Calculated properties

DD-r2SCANH gives Sc substituting for Ti (site 2 of 2) in BaTiO3 (C2221) (1 in 6) a calculated energy separation between the highest filled and lowest empty states of 1.971 eV, a total spin magnetic moment of the cell of 1 Bohr magnetons and a largest atomic spin magnetic moment of 0.447 Bohr magnetons.
rMS-RPBEl gives SrCuNiP2 (100) (I-4m2, No. 119) (film thickness 6.0 Å) (remark: doubtful: it includes the strain energy of another functional's geometry) a γ_surf of 0.94 J m-2.
r2SCAN predicts that Ca2Au2Zn (P4/mbm, No. 127) has an electronic DOS in a window of about ±0.2 eV centered on the Fermi energy of 0.520 states/eV per atom.
SG4 predicts that MgY2 (001) (Cmcm, No. 63) (film thickness 5.4 Å) has an E_vac − EF of 3.21 eV.
HISS gives a (110) surface slab of CaYPt2 (thickness t ≈ 10 Å (ordered-cell indices)) a calculated bandgap of 0.00 eV.
PBEsol gives neutral sulfur on the arsenic site in Sn4AsSeS2 (P2/m, No. 10) (32-atom simulation cell) an electronic DOS in a window of about ±0.4 eV centered on the Fermi energy of 0.319 states/eV per atom.
HSE12 gives a neutral vacancy on the lanthanum sublattice (6-fold site) in LaPdNi3B (P6/mmm, No. 191) (36-atom simulation cell) an electronic DOS in a window of about ±0.4 eV centered on the Fermi energy of 0.215 states/eV per atom.
r2SCAN+rVV10 predicts that zinc on the cobalt site in BaCo2Ge2 (I4/mmm, No. 139) (10% Zn doping) has an electronic DOS in a window of about ±0.4 eV centered on the Fermi energy of 0.597 states/eV per atom.
HSE06 gives AgCd2InS4 (Cm, No. 8) a calculated largest eigenvalue gap in the neighborhood of the Fermi level of 1.263 eV and a calculated energy separation between the highest filled and lowest empty states of 1.263 eV.
HSE06+D3(BJ) gives P substituting for S in HfSn3S2Se6 (P2/m) (1 in 4) (remark: doubtful: it includes the strain energy of another functional's geometry) an energy of substitution of 2.37 eV.
TPSS predicts that oxygen on the fluorine site in lithium hexafluoroniobate (LiNbF6) (R-3, No. 148) (16.7% O doping) has a total spin magnetic moment of the cell of 1 Bohr magnetons and a largest atomic spin magnetic moment of 0.726 Bohr magnetons.
PBEsol predicts that copper on the cobalt site in B2 cobalt aluminide (Pm-3m, No. 221) (site fraction 1/16) has an electronic DOS in a window of about ±0.4 eV centered on the Fermi energy of 0.515 states/eV per atom.
r2SCAN gives scandium on the yttrium site in CaCu5-type YFe5 (site fraction 1/6) an electronic DOS in a window of about ±0.4 eV centered on the Fermi energy of 0.738 states/eV per atom, a spin polarization near the Fermi level of -60.10 %, a total spin magnetic moment of the cell of 72.58 Bohr magnetons and a largest atomic spin magnetic moment of 2.840 Bohr magnetons.
PET-OMat-S (machine-learned potential) gives Mn2CoBi3S6 (C2/m, No. 12) a VRH shear modulus G of 20.83 GPa, a Young's modulus E in the Hill approximation of 57.42 GPa, a maximum phonon frequency at Γ (simulation cell) of 329.3 1/cm, an energy relative to the composition-weighted average of MnBiS2 and CoBiS2 in their R-3m forms of 6.676 meV atom⁻¹, a Poisson's ratio (Hill) of 0.378 and a polycrystalline longitudinal sound velocity of 4.014 km/s.
PBEsol gives a (010) surface slab of Rh3CuZn2 (t_film ≈ 13 Å, surface ∥ parent {110}_cubic, outermost Cu → Ni) an average nearest-neighbor distance of 2.527 angstrom, a height difference Δz between the highest and lowest atoms of 10.90 angstrom and a shortest interatomic distance between a substituted site and the remainder of the film of 2.462 angstrom.
r2SCAN predicts that Ti3In (Pm-3n, No. 223) has an electronic DOS in a window of about ±0.4 eV centered on the Fermi energy of 1.343 states/eV per atom.
PBEsol predicts that phosphorus on the sulfur site in Ag3SF2 (C2/m, No. 12) (site fraction 1/5) has a unit-cell parameter a of 5.926 angstrom, a cell parameter along the b axis of 11.69 angstrom, a unit-cell parameter c of 3.436 angstrom, a ⟨d⟩ from the doped site to its 6 NNs of 2.432 angstrom and a change in cell volume per atom of 0.972 %.
PBEsol gives a (110) surface slab of TiV2Mo (around 9 angstroms thick, outermost titanium swapped out for zirconium) an E_vac − EF of 4.25 eV.
r2SCAN gives MnCu2Zn6 (C2/m, No. 12) (remark: not the ground state) a cell volume per atom of 13.4 A^3/atom.
r2SCAN predicts that germanium on the phosphorus site (site 4 of 4) in Al6P4AsSb (Pm, No. 6) (site fraction 1/16) has a unit-cell parameter a of 6.937 angstrom, a cell parameter along the b axis of 3.951 angstrom, a unit-cell parameter c of 9.783 angstrom, a ⟨d⟩ from the doped site to its 4 NNs of 2.421 angstrom and a change in cell volume per atom of 0.487 %.
LDA gives Hf2NbWC4 (010) (C2/m, No. 12) (film thickness 7.9 Å) an E_vac − EF of 3.90 eV.
LDA gives Y2Ni2Ga (100) (Immm, No. 71) (film thickness 8.3 Å) an electronic DOS in a window of about ±0.2 eV centered on the Fermi energy of 0.868 states/eV per atom.
r2SCAN gives Li3NbO4 (I4/mmm) a cell volume per atom of 8.9 A^3/atom. When Li3NbO4 (C2/m) is measured, the volume is 9.48 Å³/atom (300 K, diffraction).
PBEsol gives arsenic on the palladium site in A15 V3Pd (25% As doping) an electronic DOS in a window of about ±0.4 eV centered on the Fermi energy of 1.037 states/eV per atom.